With r²SCAN+rVV10, we obtain for CsNaHf2Ta32Bi4 (#99) a volume of 20 Å³/atom.
With r²SCANh, we obtain for Cu6Cd6Al5GeS18 (#1) a volume of 21 Å³/atom.
Calculations on LiLaNi (#189) with r²SCAN yield a volume of 21 Å³/atom.
With r²SCAN, we obtain for NaBeN (P63/mmc) a volume of 10 Å³/atom.
With r²SCAN+U, we obtain for SrMn4(PO4)6 (#148) a volume of 12 Å³/atom.
With r²SCAN+rVV10, we obtain for TiSi9C10 (#115) a volume of 11 Å³/atom.
With r²SCAN+rVV10, we obtain for Sb7O6F3 (R3m) a volume of 21 Å³/atom.
Calculations on BaSr2Fe2O6 (#139) with r²SCAN+U yield a volume of 15 Å³/atom.
With r²SCAN+U, we obtain for SrNiO3 (#185) a volume of 12 Å³/atom.
With r²SCAN, we obtain for Sc2HfTiIr4 (#71) a volume of 16 Å³/atom.
With GGA-PBEsol, we obtain for KSr2LaGe2Se2S6 (#11) a volume of 26 Å³/atom.
Calculations on V2OsB2 (Pmmn) with r²SCAN yield a volume of 10 Å³/atom.
Calculations on Ni6AuGe2 (#164) with r²SCAN yield a volume of 12 Å³/atom.
With r²SCAN, we obtain for HfZrFe2Ru2Si2 (#115) a volume of 14 Å³/atom.
With PBE0, we obtain for ordered Ba0.5Ca0.5H2 (#11) a volume of 15 Å³/atom.
With r²SCAN, we obtain for Cs2Ba3W3Re2O20 (I41/a) a volume of 18 Å³/atom.
Calculations on LaBN2 (#62) with r²SCAN yield a volume of 13 Å³/atom. Experiment gives LaBN2 (P-1) a volume of 12.64 Å³/atom (diffraction).
Calculations on SnTe (#63) with r²SCAN+rVV10 yield a volume of 32 Å³/atom. Measurements on SnTe (Fm-3m) find a volume of 31.11 Å³/atom (diffraction).
With r²SCAN+rVV10, we obtain for KSm2AsS2 (P-3m1) a volume of 27 Å³/atom.
With r²SCANh, we obtain for MgUHf22O24N16 (#1) a volume of 14 Å³/atom.
Calculations on Na3NbO4 (#12) with r²SCAN yield a volume of 12 Å³/atom. In the lab, Na3NbO4 (C2/m) shows a volume of 12.25 Å³/atom (300 K, diffraction).
With r²SCAN+rVV10, we obtain for Ta4CoSe2 (#139) a volume of 18 Å³/atom.
With r²SCAN, we obtain for LaCu11Ga (#12) a volume of 14 Å³/atom.
With r²SCAN, we obtain for SeS3 (#4) a volume of 30 Å³/atom.
With r²SCAN+rVV10, we obtain for In2(CN2)3 (#167) a volume of 14 Å³/atom.
Calculations on Zn20BeS20 (P1) with r²SCANh yield a volume of 20 Å³/atom.
Calculations on LiBa2Ag16 (#160) with r²SCAN yield a volume of 21 Å³/atom.
With r²SCAN+U, we obtain for Co8(IO3)(SO4)7F (#8) a volume of 12 Å³/atom.
Calculations on Re23OsAl24Si24 (Amm2) with r²SCAN yield a volume of 13 Å³/atom.
Calculations on NaSnSi3P4 (C2/m) with r²SCAN+rVV10 yield a volume of 22 Å³/atom.
With r²SCAN+U+rVV10, we obtain for Ni2TiO4 (#227) a volume of 10 Å³/atom.
With r²SCAN, we obtain for Pb2TiGeO6 (#225) a volume of 12 Å³/atom.